{"formula": "Si₃C", "sg": "No. 115", "case": "+3.6% biaxial (001) strain at constant perpendicular cell length", "xc": "GFN1-xTB (tight binding)", "remark": "without LO-TO splitting", "highest phonon wavenumber at q = 0 (without LO–TO splitting) [cm⁻¹]": 486}
{"formula": "MgGeO3", "sg": "P4mm", "case": "at 1.5 GPa", "xc": "DFT (r2SCAN)", "calculated direct band gap [eV]": 3.149, "lab value": "MgGeO3 (Pbca) at ambient pressure: optical gap = 5.68 eV (polycrystal, 295 K, diffuse reflectance)"}
{"formula": "Sn₃S₄Se₂", "sg": "No. 156", "xc": "rev-vdW-DF2", "hole effective mass (harmonic mean over directions) [m₀]": 0.642}
{"formula": "InAl₂P₃", "sg": "No. 156", "xc": "DFT (r2SCAN)", "conduction-band effective mass [m₀]": 0.35}
{"formula": "GaAlSb2", "sg": "Cm", "case": "+1% biaxial strain in the (001) plane", "xc": "DFT (PBE)", "atomic volume [A^3/atom]": 24.2}
{"formula": "BAl2N3", "sg": "Immm", "xc": "PET-MAD-S 1.6 (machine-learned potential)", "atomic volume [A^3/atom]": 7.4}
{"formula": "Pt3NiGe2Si2", "sg": "Pm", "case": "-4.5% biaxial strain in the (001) plane", "xc": "DFT (PBE)", "N(E) within ~0.2 eV of EF [states/eV per atom]": 0.346, "E(ε) − E(0) [meV/atom]": 50.33, "average of the two in-plane principal stresses (tension taken as positive) [GPa]": -11.47}
{"formula": "In4O4TeSe", "sg": "Cmmm", "xc": "SevenNet-l3i5 (machine-learned potential)", "formation energy per atom [eV/atom]": -0.97}
{"formula": "molybdenum mononitride", "sg": "No. 139", "xc": "DFT (LDA)", "N(E) within ~0.2 eV of EF [states/eV per atom]": 0.435, "average band velocity magnitude at EF [10⁵ m/s]": 5.237, "energy difference ΔE with respect to the P63mc phase [meV/atom]": 360.4}
{"formula": "Ba2SnTiO6", "sg": "P4/mmm", "case": "at 8 GPa", "xc": "PET-MAD-S 1.6 (machine-learned potential)", "atomic volume [A^3/atom]": 12.9}
{"formula": "ordered Cd₀.₇₅Hg₀.₂₅Te", "sg": "No. 6", "case": "+3% strain along [010], no Poisson relaxation", "xc": "DFT (PBE)", "avg. NN distance rNN [Å]": 2.878, "minimum distance from Cd to its nearest neighbors [Å]": 2.873, "first-shell Cd bond distance (max.) [Å]": 2.898}
{"formula": "Ge3Si", "sg": "P63mc", "case": "-2.4% biaxial strain in the (0001) plane, other dimensions held", "xc": "GFN1-xTB (tight binding)", "E(ε) − E(0) [meV/atom]": 16.40, "average of the two in-plane principal stresses (tension taken as positive) [GPa]": -4.913}
{"formula": "Hf₅CN₄", "sg": "No. 166", "xc": "DFT (PBEsol)", "N(E) within ~0.2 eV of EF [states/eV per atom]": 0.306}
{"formula": "ZnGeO₂", "sg": "No. 36", "xc": "rev-vdW-DF2", "hole effective mass (harmonic mean over directions) [m₀]": 0.723}
{"formula": "Cu2InAlSe4", "sg": "P-3m1", "xc": "PET-MAD-S 1.6 (machine-learned potential)", "atomic volume [A^3/atom]": 24.0}
{"formula": "Zn₂In₃AlO₈", "sg": "No. 166", "xc": "SevenNet-0 (machine-learned potential)", "atomic volume [A^3/atom]": 12.4}
{"formula": "Mg₂ZrSiO₆", "sg": "No. 25", "xc": "DFT (LDA)", "calculated direct band gap [eV]": 3.157}
{"formula": "ordered W₀.₅Mo₀.₅S₂", "sg": "No. 187", "case": "at p = 0.5 GPa", "xc": "PBE+D3(BJ)", "remark": "without LO-TO splitting", "highest phonon wavenumber at q = 0 (without LO–TO splitting) [cm⁻¹]": 469}
{"formula": "ZrNbRu₂Si₂", "sg": "No. 6", "xc": "DFT (LDA)", "N(E) within ~0.4 eV of EF [states/eV per atom]": 0.629}
{"formula": "ordered W₀.₂₅Mo₀.₇₅S₂", "sg": "No. 187", "case": "(0001) plane strained biaxially by +1%", "xc": "PBE+D3(BJ)", "atomic volume [A^3/atom]": 17.6}
{"formula": "CaCdI4", "sg": "C2/m", "xc": "PBEsol+D3", "atomic volume [A^3/atom]": 34.7}
{"formula": "Cu₂AuCl₃", "sg": "No. 164", "xc": "DFT (PBEsol)", "calculated density [g/cc]": 7.016, "avg. NN distance rNN [Å]": 2.495, "unit-cell edge length a [Å]": 3.386, "unit-cell parameter c [Å]": 10.26, "Cu-site bond length averaged over the 6 nearest neighbours [Å]": 2.459}
{"formula": "PbSiAs2", "sg": "R3m", "xc": "r2SCAN+D3(BJ)", "unit-cell edge length a [Å]": 3.887, "unit-cell parameter c [Å]": 26.49, "calculated density [g/cc]": 5.535, "avg. NN distance rNN [Å]": 2.442, "minimum distance from As to its nearest neighbors [Å]": 2.299, "first-shell As bond distance (max.) [Å]": 2.459}
{"formula": "MgZn₂S₃", "sg": "No. 156", "case": "(0001) plane strained biaxially by +3%", "xc": "DFT (LDA)", "lowest zone-center optical phonon frequency (negative if imaginary) [cm⁻¹]": 62.86}
{"formula": "MgZr2O5", "sg": "Cmcm", "case": "+1.5% biaxial strain in the (001) plane", "xc": "DFT (PBE)", "calculated band gap [eV]": 4.25}
{"formula": "ordered Hf₀.₄Zr₀.₆O₂", "sg": "No. 166", "case": "at p = 2.5 GPa", "xc": "DFT (PBE)", "calculated direct band gap [eV]": 3.729}
{"formula": "NiAl₆", "sg": "No. 166", "case": "(0001) plane strained biaxially by -1.2%", "xc": "DFT (PBEsol)", "out-of-plane strain normal to (0001) [%]": 0.759}
{"formula": "K₂CaH₂Br₂", "sg": "No. 123", "xc": "SevenNet-0+D3(BJ) (machine-learned potential)", "atomic volume [A^3/atom]": 27.8}
{"formula": "MnPtNi2", "sg": "Cmmm", "xc": "MACE-MPA-0 (machine-learned potential)", "remark": "not the ground state", "GH [GPa]": 84.58, "polycrystalline Young's modulus (Hill) [GPa]": 222.0, "polycrystalline Poisson's ratio ν (Hill average)": 0.312, "longitudinal wave speed cL in a polycrystal [km s⁻¹]": 5.134, "isotropic aggregate VS [km s⁻¹]": 2.683, "elastic-constant Debye temperature TD [K]": 380.2}
{"formula": "Pb₂TiSnO₆", "sg": "No. 123", "xc": "MACE-MPA-0 (machine-learned potential)", "formation energy per atom [eV/atom]": -1.96}
{"formula": "kyanite (Al₂SiO₅)", "sg": "No. 2", "xc": "DFT (PBE)", "calculated band gap [eV]": 5.39, "lab value": "band gap = 9.4 eV (kyanite, 300 K, normal-incidence specular reflectance)"}
{"formula": "NbSnS₃Se", "sg": "No. 156", "case": "in the unit cell of VSnS₃Se", "xc": "PBE+D3(BJ)", "calculated band gap [eV]": 0.00}